DFT results

Mg4IrNiIn2 [P-6m2] by DFT (r2SCAN) => ΔEf -0.3 eV per atom
Ti2Cu3Ag3 [Pmm2], +2.4% biaxial strain in the (001) plane by DFT-PBEsol => cell volume per atom 15 A^3/atom
Cu2NbVO6 [R3], -4.5% uniaxial strain along [0001] by DFT (r2SCAN) => cell volume per atom 10 A^3/atom
Sn2PSe2 [R-3m], +1.6% uniaxial strain along [11-20], other dimensions held by vdW-DF-cx => density of states within about 0.2 eV of the Fermi energy 0.229 states/eV per atom
C22H15F2O6P [P1] by r2SCAN+D3(BJ) (remark: doubtful) => effective mass of electrons 6.39 m0
AlB2-type CrB2 by DFT (r2SCAN) => ΔEf -0.3 eV per atom [observed: formation enthalpy -129.8 kJ/mol (hexagonal)]
CSi4 [I41/amd] by r2SCAN+SOC => density of states within about 0.2 eV of the Fermi energy 0.083 states/eV per atom
TiP-type HfAs [P6_3/mmc] by PET-OMat-S (machine-learned potential) => cell volume per atom 20 A^3/atom
Li5PS4Cl2 [Amm2], -4.5% uniaxial strain along [010], other dimensions held by DFT-PBEsol => hole effective mass (harmonic mean over directions) 1.081 m0, total energy per atom referenced to zero strain 6.962 meV per atom, axial stress under uniaxial loading (tensile positive) -2.616 GPa
Sb3GaPAs3 [Cm] by PET-OMAD-S (machine-learned potential) => cell volume per atom 26 A^3/atom
GeH2 [Pnma] by hybrid DFT (HSE06) => density of states within about 0.4 eV of the Fermi energy 0.042 states/eV per atom
Ca2Au4GaGe3 [P-4m2] by hybrid DFT (HSE06) (remark: doubtful: the average over energy may be far from the value at the Fermi level itself, and can even change the other way) => density of states within about 0.2 eV of the Fermi energy 0.311 states/eV per atom
LiTaPt2 [P4/mmm] by hybrid DFT (HSE06) => density of states within about 0.2 eV of the Fermi energy 0.374 states/eV per atom
Fe3Co2 [P-3m1] by MACE-MPA-0 (machine-learned potential) => cell volume per atom 13 A^3/atom
Fe3Ni7 [C2/m] by PET-OMat-S (machine-learned potential) => cell volume per atom 11 A^3/atom
C9H5N [P-1] by rev-vdW-DF2 => calculated Eg (direct) 3.027 eV
Cu3VS3Te [R3m] by DFT-PBEsol => effective mass of electrons 1.55 m0
Sn7Si2C3 [P3m1] by PET-OMAD-S (machine-learned potential) => ΔEf 0.5 eV per atom
Cd5Hg3Se6Te2 [R3m] by Stillinger-Weber (force field) => modulus of rigidity (Hill average) 22.46 GPa, VRH Young's modulus 58.45 GPa, elastic stiffness c11 80.34 GPa, elastic stiffness c12 33.77 GPa, elastic stiffness c13 31.68 GPa, elastic stiffness c33 85.87 GPa
NiGe2 [Cmce], +1% biaxial strain in the (010) plane by optB88-vdW => density of states within about 0.4 eV of the Fermi energy 0.375 states/eV per atom
Ni2AgAl4 [R3m] by MACE-MPA-0 (machine-learned potential) => modulus of rigidity (Hill average) 35.20 GPa, VRH Young's modulus 94.83 GPa, elastic stiffness c11 133.5 GPa, elastic stiffness c12 84.35 GPa, elastic stiffness c13 72.27 GPa, elastic stiffness c33 220.6 GPa
Ba3PbW2O6F8 [P1], on the lattice of Ba3CaW2O6F8 by hybrid DFT (HSE06) => calculated Eg 4.7 eV
NbPt8 [I4/mmm] by DFT-PBEsol => calculated Eg 0.0 eV
Hf5Ga3 [P6_3/mcm] by DFT (r2SCAN) => density of states within about 0.4 eV of the Fermi energy 0.643 states/eV per atom
CrAl2Mo2C5 [R3m] by DFT-PBEsol => density of states within about 0.2 eV of the Fermi energy 0.525 states/eV per atom, DOS spin polarization near EF 25.63 %, maximum local spin moment 0.801 μB
C20H14N4 [P-1] by r2SCAN+D3(BJ) => cell volume per atom 10 A^3/atom [observed: volume 10.10 Å³/atom (150 K, diffraction)]
GaInPAs [P222_1] by hybrid DFT (HSE06) => ΔE vs. Pmm2 order -0.080 meV per atom
SrHfSb2O8 [P-3m1] by MGGAC => calculated Eg 3.3 eV
SrPtCuGa2 [P4/nmm], +1.5% biaxial strain in the (001) plane, other dimensions held by r2SCAN+D3(BJ)-ATM (remark: doubtful) => density of states within about 0.2 eV of the Fermi energy 0.461 states/eV per atom
HfZr2CoNi2Al3 [Amm2], +2% biaxial strain in the (001) plane, other dimensions held by DFT (r2SCAN) => mean distance to the closest neighbouring atom 2.587 Å, smallest first-neighbour distance of aluminum 2.462 Å, maximum first-shell bond length around aluminum 3.049 Å
MnAuLi [I4mm], spins up-up-down by BLYP => magnetic moment 0.4 μ_B/atom
CrFe6Ge6 [P6/mmm] by PET-OMat-S (machine-learned potential) => modulus of rigidity (Hill average) 76.98 GPa, VRH Young's modulus 192.4 GPa, elastic stiffness c11 238.4 GPa, elastic stiffness c12 102.9 GPa, elastic stiffness c13 50.71 GPa, elastic stiffness c33 267.0 GPa